[rMS-RPBEl] B2 PdCu (space group Pm-3m): heat of formation = -0.11 eV per atom; vs expt.: formation enthalpy = -25.3 kJ/mol
[HSE06] CoMgZr (space group Cmcm): heat of formation = -0.03 eV per atom
[PBEsol] O3RaZr (space group Pm-3m) (remark: doubtful: two programs disagree under PBEsol): heat of formation = -3.31 eV per atom
[LDA] Cu2CdSnTe4 (space group I-42m): heat of formation = -0.16 eV per atom
[PET-OMat-S (machine-learned potential)] HgLaMg2Zn (space group Cmcm): heat of formation = -0.31 eV per atom
[PET-OMat-S (machine-learned potential)] PdPt2As2 (space group R-3m): heat of formation = -0.33 eV per atom
[SCAN] Ge3SiTi2 (space group Cm) (remark: doubtful: it includes the strain energy of another functional's geometry): heat of formation = -0.32 eV per atom
[PET-OMat-S (machine-learned potential)] Al6IrPt4Rh (space group I4/mmm): heat of formation = -0.97 eV per atom
[OFR2] AlRh2Ta (space group P4/mmm): heat of formation = -0.80 eV per atom
[r2SCAN] HfLi2Rb2Se4 (space group C222): heat of formation = -1.52 eV per atom
[RPA@r²SCAN] AlGa3N4 (space group Pm-3m): heat of formation = -0.46 eV per atom
[rev-vdW-DF2] Al3CuIrNi (space group P4mm): heat of formation = -0.61 eV per atom
[RPA@r²SCAN] B3 beryllium telluride: heat of formation = -0.56 eV per atom
[WC] Bi2In4Sr (space group C2/m): heat of formation = -0.26 eV per atom
[LDA] InMgPtZn (space group F-43m): heat of formation = -0.37 eV per atom
[LDA] AsRuTa (space group F-43m): heat of formation = -0.42 eV per atom